Calculated properties

Q: What does DFT-HSE06 give for the (110) facet of YAlSi (I4₁md, No. 109) (7.2 Å film) (remark: doubtful: it includes the strain energy of another functional's geometry)?
A: The specific surface energy is 1.2 J/m².

Task: estimate the DD-PBE0 result for Mg₂CdZn₄O₇ (R3m, No. 160).
Answer: calculated largest E_g near the Fermi energy 2.698 eV and calculated energy gap between occupied and unoccupied states 2.698 eV

Task: estimate the DFT-r2SCAN result for a neutral Sc-on-Y antisite in YSc2Rh3 (P4/mmm) (24-atom cell).
Answer: average DOS within approximately ±0.4 eV of the Fermi level 0.414 states/eV per atom

Task: estimate the MACE-MPA-0 (machine-learned potential) result for CaIrO₃ (Cmcm, No. 63).
Answer: cell volume per atom 12 Å^3/atom
As measured, it has a volume of 11.29 Å³/atom (2 K, diffraction).

Task: estimate the DFT-HSE06 result for MgAl2Se3S (Cm).
Answer: ρ 3.374 g/cm3, average nearest-neighbor distance 2.357 angstrom, lattice parameter a 7.654 angstrom, cell length b 7.570 angstrom, unit cell dimension c 6.992 angstrom and cell angle beta (conventional cell) 122.5 degrees

Task: estimate the DFT-r2SCAN result for the (10-10) surface of Sr6ZnBi2 (P-62m) (15.3 Å film).
Answer: specific surface energy 0.4 J/m²

Task: estimate the DFT-HSE06 result for Vac_{Hf}[0] in Hf₃VC₄ (Pm-3m, No. 221) (32-atom cell).
Answer: average DOS within approximately ±0.4 eV of the Fermi level 0.132 states/eV per atom

Q: What does MACE-MPA-0 (machine-learned potential) give for Cd_{Tl} in TlO₄Br (Pnma, No. 62) (1 in 4) (remark: doubtful: it relaxed to a cell whose proportions differ from the given one's by over 8%)?
A: The substitution energy E_sub is 0.1 eV.

Q: What does WC give for InB₄N₄P (R3m, No. 160)?
A: The average DOS within approximately ±0.4 eV of the Fermi level is 0.147 states/eV per atom.

Q: What does DFT-r2SCAN give for KInIBr₂ (P1, No. 1) (remark: doubtful)?
A: The average electron effective mass is 0.41 m₀.

Task: estimate the DFT-r2SCAN result for V_{Al}[0] (site 5 of 5) in Al₅As₂Sb₃ (Cm, No. 8) (70-atom cell).
Answer: calculated largest E_g near the Fermi energy 0.974 eV and calculated energy gap between occupied and unoccupied states 0.000 eV

Q: What does DFT-r2SCAN give for Co_{Fe}[0] (site 1 of 2) in ZrFeCo₂ (C2/m, No. 12) (36-atom cell)?
A: The average DOS within approximately ±0.4 eV of the Fermi level is 0.893 states/eV per atom, the spin polarisation in the vicinity of the Fermi level is -40.05 %, the total spin magnetic moment of the cell is 40.03 μ_B and the maximum site-projected spin moment is 2.798 μ_B.

Task: estimate the r²SCAN+rVV10 result for Pt_{Li} (next to 1 As, 3 Li and 2 Sb) in Cs₂Li₄AsSb (Pmm2, No. 25) (1 in 16).
Answer: substitution energy E_sub 1.2 eV

Task: estimate the MS-B86bl result for the (110) facet of L21 TiPd₂In (9.0 Å film) (remark: doubtful: it includes the strain energy of another functional's geometry).
Answer: specific surface energy 1.4 J/m²

Task: estimate the DFT-HSE06 result for the (100) facet of Rh₃In (Pmmn, No. 59) (4.5 Å film).
Answer: average DOS within approximately ±0.2 eV of the Fermi level 0.453 states/eV per atom

Q: What does DFT-HSE06 give for the (100) facet of In₂BiO₅ (C2/c, No. 15) (10.3 Å film) (remark: doubtful: the cell's symmetry or starting geometry may have kept it from a lower structure)?
A: The vacuum work function is 5.7 eV.

Q: What does r²SCAN+rVV10 give for V_{In}[0] (site 2 of 2) in CsKIn₂I₄ (P2/m, No. 10) (32-atom cell, from the pure elements)?
A: The formation enthalpy is 1.0 eV.

Q: What does MS-PBEl give for Mg₃BN₃ (P6₃/mmc, No. 194)?
A: The calculated largest E_g near the Fermi energy is 1.737 eV and the calculated energy gap between occupied and unoccupied states is 1.737 eV.

Q: What does rev-vdW-DF2 give for Ge₆AsNO₈F₆ (R3, No. 146)?
A: The median optical transition energy E_med is 6.633 eV and the reciprocal of the direction-averaged inverse hole effective mass is 2.372 m₀.

Q: What does DFT-PBEsol give for V_{Ni}[0] (site 1 of 2) in PtNi₆Sn (P-6m2, No. 187) (24-atom cell, from the pure elements)?
A: The formation enthalpy is 1.1 eV.

Task: estimate the DFT-r2SCAN result for B8P2As2BiSb3 (Pm) (remark: doubtful).
Answer: average electron effective mass 0.31 m₀

Task: estimate the DFT-HSE06 result for a (110)-oriented film of Ni₄Zn (about 12 Å thick ({210} on the underlying cubic axes), with Co for the outermost Ni).
Answer: net magnetization 0.8 μB per atom

Q: What does HSE06+BSE give for ZrO₂ (P4₂/nmc, No. 137)?
A: The 589 nm refractive index with excitonic contributions included is 2.245.
Experimentally, ZrO2 (tetragonal, P42/nmc) has a refractive index of 2.05 (film, visible region, approximate).

Task: estimate the DFT-PBEsol result for the (010) facet of orthorhombic BeSiN₂ (Pna2₁, No. 33) (11.5 Å film).
Answer: IP 6.4 eV

Q: What does mBEEF give for the (110) facet of YMoN₃ (P2₁/m, No. 11) (6.0 Å film)?
A: The calculated E_gap is 1.9 eV.

Q: What does DFT-PBEsol give for the (110) facet of Fr₂ScAgCl₆ (Fm-3m, No. 225) (14.7 Å film)?
A: The calculated lowest direct bandgap is 3.196 eV.

Q: What does DFT-r2SCAN give for Oᵢ[0] in Ni₄CuIn (F-43m, No. 216) (24-atom cell) (remark: not the ground state; doubtful)?
A: The average DOS within approximately ±0.4 eV of the Fermi level is 0.880 states/eV per atom.

Task: estimate the SevenNet-l3i5 (machine-learned potential) result for Cd substituting for Al in MnCo2Al (P4/mmm) (1 in 8).
Answer: substitution energy E_sub 2.2 eV

Q: What does BLYP give for the (0001) facet of RhAl₃ (P6₃/mmc, No. 194) (11.6 Å film)?
A: The vacuum work function is 3.7 eV.

Task: estimate the AM05 result for Hf₃ZrMo₄Si₄ (Pm, No. 6).
Answer: average DOS within approximately ±0.4 eV of the Fermi level 0.463 states/eV per atom

Q: What does DFT-HSE06 give for a (10-11)-oriented film of MgB₂ (about 11 Å thick)?
A: The calculated E_gap is 0.0 eV.

Q: What does DFT-PBEsol give for the (110) facet of Ba₂CaSeO₆ (Fm-3m, No. 225) (5.8 Å film)?
A: The calculated lowest direct bandgap is 1.845 eV.